Formula; Space group; Case; experiment; Theory; Remark; Result
HfTa2WPbB4; Immm; -; -; r2SCAN meta-GGA; -; energy of formation -0.63 eV/atom
CdLi6Ge3Te2Se4S4; No. 5; -; -; the study of doping limits (r²SCAN, against HSE06's band edges); -; "p-type doping limit above the valence-band top 1.07 eV; n-type doping limit below the conduction-band bottom 1.04 eV; lower doping limit 1.04 eV"
Mn2O3; No. 163; -; Mn2O3 (Pbca): ordered moment 3.3 μB (for Mn, 2 K, neutron powder diffraction); r²SCAN+U; -; "largest atomic moment 4.04 μB; magnetisation 0.00 T; lead of parallel spins over the best other order -23.4 meV per magnetic atom"
CdNdBaPSe2; No. 63; -; -; r2SCAN meta-GGA; 4f levels left out; calculated band gap 1.04 eV
HfScB3; No. 63; -; -; r2SCAN meta-GGA; -; energy of formation -0.84 eV/atom
AlB2-type MnB2; P6/mmm; -; ordered moment 2.6 μB (for Mn, 77 K), saturation moment per atom 0.0833 μB (AlB2 type, bulk magnetic measurements); r²SCAN+rVV10; -; "largest atomic moment 2.87 μB; magnetisation 0.00 T; size of the spin polarisation at Fermi level 0.00 %; lead of parallel spins over the best other order -213 meV per magnetic atom"
Mg2CaLi2GeTe2; No. 166; (10-17) face; -; r²SCAN+rVV10; -; surface energy 0.62 J/m2
ZrTi3O8; P2/c; (010) surface; -; r2SCAN meta-GGA; with the H2O split; "adsorption energy of H2O on a metal or metalloid ion -1.33 eV; adsorption energy of H2O on a metal or metalloid ion less that of NH3 0.05 eV"